compound	space group	case	method	remark	result	expt.
CuO<sub>7</sub>Pt<sub>2</sub>Ti	#2	-	r2SCAN+U	-	E<sub>f</sub> -1.39 eV per atom	-
HgRa<sub>2</sub>Sn	#38	-	r2SCAN meta-GGA	without scattering by electrons; metallic, and in good metals electrons carry most of the heat; the lattice part leaves out scattering by electrons, so may be too high	r2SCAN-BTE κ<sub>l</sub> ∥ a at room temperature 0.73 W/(m·K); b-axis lattice thermal conductivity at room temperature from the Boltzmann transport equation with r2SCAN 0.84 W/(m·K); lattice thermal conductivity κ<sub>L</sub> in the c direction at room temperature from the phonon BTE with the r2SCAN functional 0.61 W/(m·K); average lattice thermal conductivity κ<sub>L</sub> at room temperature without isotope scattering (Boltzmann transport equation, r2SCAN) 0.72 W/(m·K); largest principal value of the r2SCAN BTE lattice thermal conductivity tensor at room temperature 0.84 W/(m·K)	-
rutile titania	#136	-	r2SCAN meta-GGA	-	D<sub>calc</sub> 4.25 g cm⁻³; decomposition energy ΔE<sub>d</sub> (compound minus competing phases) 14 meV per atom; atomisation energy per atom 6.76 eV per atom	density 4245 kg/m³, or 4.245 g/cm³ (rutile, calculated from lattice parameters), cohesive energy 6.6 eV per atom (rutile)
chalcopyrite silver gallium ditelluride	-	-	an independent-particle absorption spectrum (r2SCAN+rVV10, shifted to HSE06's gap)	-	calculated energy of the absorption threshold above the fundamental gap 0.17 eV; Δn at 589 nm 0.008; index of refraction n for 589 nm light 3.71	size of the birefringence 0.017 (at 15000 nm), refractive index 3 (infrared refractive index)
Ge<sub>5</sub>Ir<sub>3</sub>Y<sub>2</sub>	#72	gap: HSE06, wavelength: 193, period: 100, width: 30, height: 150	r2SCAN, with independent particles	-	n (film, λ = 193 nm) 2.23; optical constant k of the film at 193 nm 2.28	-
Ca<sub>3</sub>PbSe<sub>4</sub>	#221	-	r2SCAN+rVV10	-	magnetic moment per atom 0.00 μB per atom	-
BiNaSe<sub>2</sub>	#166	-	r2SCAN meta-GGA	-	calculated band gap 1.46 eV	-
Sn4S5	I4/m	-	r2SCAN+rVV10	-	signed spin polarisation of the current (majority +, minority −) 0.00 %; root mean square Fermi velocity 5.43 10⁵ m/s; minimum directional plasma frequency 3.16 eV; ρλ figure of merit 23.5 10⁻¹⁶ Ω m²; resistivity–mean free path product along the most favorable axis 18.4 10⁻¹⁶ Ω m²; ρλ along the worst axis 27.4 10⁻¹⁶ Ω m²	-
BaNNbO<sub>2</sub>	#144	-	r2SCANh	-	E<sub>f</sub> -2.56 eV per atom	-
HfTa7Ge8As7Se	P4mm	-	r2SCAN meta-GGA	-	compression modulus 150 GPa	-
CsNaV2O6	C2/c	-	r2SCAN meta-GGA	-	ion-clamped dielectric constant (r²SCAN) 3.09	-
CoGe<sub>2</sub>NaO<sub>6</sub>	#12	temperature: 300	r2SCAN meta-GGA	-	lattice thermal conductivity κ<sub>L</sub> in the c direction at room temperature from the phonon BTE with the r2SCAN functional 2.70 W/(m·K)	-
calcium dioxide	#71	-	r2SCAN meta-GGA	-	E<sub>f</sub> -2.15 eV per atom	CaO2 (I4/mmm): formation enthalpy -157.5 kcal/mol
S<sub>5</sub>Sc<sub>4</sub>Se	#47	-	r2SCAN+rVV10	-	rigidity modulus 40 GPa; Young's modulus E 100 GPa	-
BaO<sub>3</sub>V	#20	-	r2SCAN+U	-	rigidity modulus 65 GPa; Young's modulus E 166 GPa	-
copper	-	-	r2SCAN meta-GGA	-	rigidity modulus 58 GPa; Young's modulus E 154 GPa	shear modulus 46 GPa (298 K, annealed), Young's modulus 117 GPa (bulk material)
Be2BPN4	Pc	-	HSE06 hybrid DFT	-	lattice contribution to the thermal conductivity at room temperature, maximum over all directions (Boltzmann transport, HSE06) 239.75 W/(m·K)	-
Cd<sub>2</sub>Sc	#180	(11-20) surface	r2SCAN meta-GGA	-	electron work function 3.92 eV	-
CdSnTe<sub>4</sub>Tl<sub>2</sub>	#121	-	r2SCAN meta-GGA	-	compression modulus 23 GPa	-
CaIn<sub>5</sub>Pb<sub>2</sub>	#123	(1 1 3) surface	r2SCAN meta-GGA	-	γ<sub>surf</sub> 0.41 J m-2	-
C<sub>4</sub>LaY<sub>2</sub>	#12	(1 1 0) surface	r2SCAN+rVV10	-	γ<sub>surf</sub> 1.21 J m-2	-
(NO)(B2F7)	P1	-	r2SCAN+rVV10	-	magnetic moment per atom 0.00 μB per atom	-
CdCu<sub>2</sub>S<sub>3</sub>SeSi	#8	-	r2SCAN+rVV10	-	E<sub>f</sub> -0.59 eV per atom	-
CoS<sub>4</sub>Zn<sub>3</sub>	#215	temperature: 300	r2SCAN+rVV10	-	relative weight of four-phonon processes in the scattering of heat-conducting phonons at room temperature (r2SCAN Boltzmann transport) 25.4 %; κ-weighted median phonon MFP (r2SCAN, BTE, 300 K) 458.4 nm	-